WMo2N3 [C2/m] | DFT-r2SCAN | cell volume per atom 10.9 Å^3/atom
VNaSO3F4 [P21/m] | r2SCAN+U | heat of formation -2.43 eV/atom
In2PdGeTe5 [P31m] | r2SCAN+rVV10 | ρ_calc 6.21 g cm⁻³ | energy relative to competing phases 73 meV/atom | cohesive energy 3.21 eV/atom | DOS(EF) 0.11 per eV per atom
Ca2AsI [Fd-3m], light: 450, lifetime: 1, gap: HSE06, bands: semilocal | a photovoltaic cell's simulation (drift-diffusion, with HSE06's gap and AMSET on r2SCAN's bands) | power conversion efficiency under 450 nm laser illumination 49.0 % | open-circuit photovoltage under laser excitation at 450 nm 1.64 V | short-circuit current per unit incident power under 450 nm laser illumination 346 mA/W | fill factor under 450 nm laser illumination 87 %
B6O [Cmcm] | DFT-r2SCAN | cell volume per atom 7.3 Å^3/atom [experiment: B6O (R-3m): volume = 7.34 Å³/atom (diffraction)]
Sn7GeO16 [Immm] | DFT-HSE06 | computed energy band gap 2.84 eV
Y2La4O9 [C2/m] | DFT-HSE06 | computed energy band gap 4.98 eV
NbF (niobium monofluoride) [Pmmn] | DFT-r2SCAN (remark: the magnetic order is undecided) | highest magnetic moment on any atom 0.07 Bohr magnetons | magnetic polarization J 0.06 T | absolute value of the spin polarization at EF 5 % | FM stabilisation energy against the most favourable competing order 2 meV per magnetic atom
Cr4SrN4 (1 0 0) [I4/m] | DFT-r2SCAN | work function 2.08 eV
Rb2GeF6 (rubidium hexafluorogermanate) [Fdd2] | DFT-r2SCAN | net magnetization 0.00 μB/atom
BeLi2O2 [P42/nmc] | DFT-r2SCAN | heat of formation -2.15 eV/atom
MgCr2ZrTe5 [Cm] | r2SCAN+rVV10 | highest magnetic moment on any atom 3.69 Bohr magnetons | magnetic polarization J 0.00 T | absolute value of the spin polarization at EF 0.00 % | FM stabilisation energy against the most favourable competing order -7 meV per magnetic atom